Simulation summary

ordered Ba0.5Sr0.5Zr0.5Ti0.5O3 (P4_2/mmc, no. 131) / r2SCAN / electron effective mass m*: 0.65 m_0
Sb2O3 (Fd-3m) / rev-vdW-DF2 / electron effective mass m*: 0.56 m_0
LaLuO3 (P-3m1) / PBE (remark: doubtful) / electron effective mass m*: 1.19 m_0
TaNbO5 (Pmc2_1, no. 26) / r2SCAN / electron effective mass m*: 0.76 m_0
Ba3SnTa2O9 (P-3m1, no. 164) / LDA (remark: doubtful) / electron effective mass m*: 1.22 m_0
ordered In0.5Ga0.5P (P3m1, no. 156), ε_biax = +1.5% in the (0001) plane / vdW-DF (remark: doubtful: the gap is so narrow that the bands may be inverted) / electron effective mass m*: 0.03 m_0; vs measured: In0.5Ga0.5P (alloy, F-43m): electron mass = 0.092 m_e (film, optically detected cyclotron resonance)
GeBi2Te4, two-dimensional (2D) nanosheet / PBE / electron effective mass m*: 0.09 m_0
33R-SiC (R3m), +1.5% uniaxial strain along [11-20] / GFN1-xTB (tight binding) / electron effective mass m*: 0.58 m_0; vs measured: unstrained SiC (alpha, wurtzite, P63mc): electron mass = 0.6 m_e (300 K)
SnSiO4 (I41md), +1.2% biaxial strain in the (001) plane / r2SCAN / electron effective mass m*: 0.30 m_0
ordered Sn0.125Ge0.875Se (Cm, no. 8) / LDA / electron effective mass m*: 0.20 m_0
ordered YGa0.5Al0.5P2 (Cm, no. 8) / PBEsol / electron effective mass m*: 0.18 m_0
Sr2SnTiO6 (P4/mmm, no. 123), under 12 GPa pressure / PBEsol (remark: doubtful) / electron effective mass m*: 1.63 m_0